First-principles data

We ran r2SCAN meta-GGA on triclinic F₂MoO₃Sn (space group P1) and found that its cell volume per atom is 15.8 Å³ per atom.
We ran r²SCAN+rVV10 on orthorhombic Br₂InRbS (space group Cmce) and found that its cell volume per atom is 32.5 Å³ per atom.
We ran HSE06 hybrid DFT on rhombohedral BiInTe₂ (space group R-3m) and found that its cell volume per atom is 33.7 Å³ per atom.
We ran vdW-DF-cx on orthorhombic ErITe (space group Pmmn) and found that its cell volume per atom is 36.2 Å³ per atom.
We ran DFT (PBEsol) on monoclinic Al₂CuISe₃ (space group Cm) and found that its cell volume per atom is 24.7 Å³ per atom.
When RbRhAs (space group P4/nmm) is calculated with vdW-DF3-opt2, the cell volume per atom is 29.5 Å³ per atom.
We ran r2SCAN meta-GGA on orthorhombic Ge₃Li₂Zn (space group Pna2₁) and found that its cell volume per atom is 16.9 Å³ per atom.
When orthorhombic B₂BaC₆ (space group Cccm) is calculated with r2SCAN meta-GGA, the cell volume per atom is 13.5 Å³ per atom.
When rhombohedral GeMg₂O₆Ti (space group R3) is calculated with r2SCAN meta-GGA, the cell volume per atom is 10.0 Å³ per atom.
When tetragonal Cd₂InSr (space group I4/mcm) is calculated with r2SCAN meta-GGA, the cell volume per atom is 28.1 Å³ per atom.
When trigonal C₂Cs₂Pt (space group P-3m1) is calculated with r²SCAN+rVV10, the cell volume per atom is 28.4 Å³ per atom. Experiment gives it a volume of 28.71 Å³/atom (diffraction).
When HoBO3 (space group C2/c) is calculated with r2SCAN meta-GGA, the cell volume per atom is 10.7 Å³ per atom.